Q: What does LDA give for orthorhombic GeSe?
A: The calculated band gap Eg is 0.32 eV.
Measurements on it find a band gap of 1.0 eV (single crystal, optical absorption).

Q: What does PBE give for the (101̄1) surface of Li₆TeO₆ [No. 148] (film 5.0 angstroms in thickness)?
A: The specific surface energy is 0.48 J/m^2.

Q: What does PBE give for InGa₃O₆ [No. 146]?
A: The mixing energy relative to Ga₂O₃ and In₂O₃ in the R3̄c structure is 21.69 meV per atom.

Task: estimate the HSE06@PBE result for the (110) surface of Na2S [Fm-3m] (6.8 Å film).
Answer: calculated smallest direct gap 3.247 eV

Task: estimate the PBEsol result for a sheet of TaS2.
Answer: E_vac − EF 5.97 eV

Q: What does PBE give for AlSiGeTaO8 [I-4m2]?
A: The CBM effective mass is 0.97 m0.

Task: estimate the r²SCAN result for hafnium-site titanium (site 1 of 2) in Hf₂MoSiC₄ [No. 156] (1-in-8 replacement) (remark: doubtful: it includes the strain energy of another functional's geometry).
Answer: substitution energy E_sub 0.23 eV

Q: What does HSE06 give for zinc-site manganese (site 3 of 3) in MgZn₃O₄ [No. 156] (1-in-12 replacement)?
A: The calculated largest spacing between adjacent energy levels near the Fermi level is 1.938 eV, the calculated ε(lowest unoccupied) − ε(highest occupied) is 1.938 eV, the total spin magnetic moment of the cell is 5 μB and the maximum local spin moment is 4.498 μB.
When MgZn3O4 (alloy, P63mc) is measured, the band gap is 3.83 eV (film, optical absorption).